- tetragonal Bi₂Pd (space group #139): r²SCAN volume 25.2 A^3/atom; vs measured: volume = 24.46 Å³/atom (diffraction)
- hexagonal Au₂BiSi₃ (space group #194): r²SCAN volume 20.7 A^3/atom
- rhombohedral H₆MgSc₃ (space group #166): r²SCAN volume 10.5 A^3/atom
- trigonal CuFe₂Hf₅ (space group #156): r²SCAN volume 17.8 A^3/atom
- monoclinic PS₄Sc (space group #12): r²SCAN+rVV10 volume 22.6 A^3/atom
- WO3(N2O4) (space group P1): r²SCAN+rVV10 volume 13.0 A^3/atom
- FeInHf2O6 (space group Pca21): r²SCAN+U volume 13.6 A^3/atom
- monoclinic Al₂MnSe₅V (space group #8): r²SCAN volume 23.2 A^3/atom
- orthorhombic Al₄As₁₁Ga₇ (space group #44): r²SCAN volume 22.8 A^3/atom
- monoclinic Ba₂HfNbTe₆ (space group #4): r²SCAN volume 35.4 A^3/atom
- trigonal AgGaO₂Sn (space group #164): r²SCAN+rVV10 volume 14.2 A^3/atom
- rhombohedral Mg₂MoSe₆Sn (space group #166): r²SCAN+rVV10 volume 25.2 A^3/atom
- ZnSn3Sb2 (space group I-4m2): r²SCAN+rVV10 volume 32.3 A^3/atom
- orthorhombic GaGdO₂ (space group #59): r²SCAN volume 18.4 A^3/atom
- trigonal LaPd₂Ti₄ (space group #164): r²SCAN volume 19.7 A^3/atom
- La3MoAs5 (space group P4/nmm): r²SCAN+rVV10 volume 25.2 A^3/atom
- Sr3V2MoGe3 (space group Pmma): r²SCAN volume 23.6 A^3/atom
- rhombohedral RuSi₃W₂ (space group #166): r²SCAN volume 13.2 A^3/atom
- cubic Al₄Ge₃ (space group #227): r²SCAN volume 21.6 A^3/atom
- hexagonal C₄HfZr₄ (space group #194): r²SCAN volume 14.5 A^3/atom
- hexagonal BaCrMnO₆ (space group #186): r²SCAN+U volume 13.8 A^3/atom
- monoclinic Ni₂S₄Ti (space group #10): r²SCAN volume 16.1 A^3/atom
- hexagonal C₄MoV₃ (space group #194): r²SCAN volume 9.4 A^3/atom
- K4TiO4 (space group P-421c): r²SCAN volume 18.2 A^3/atom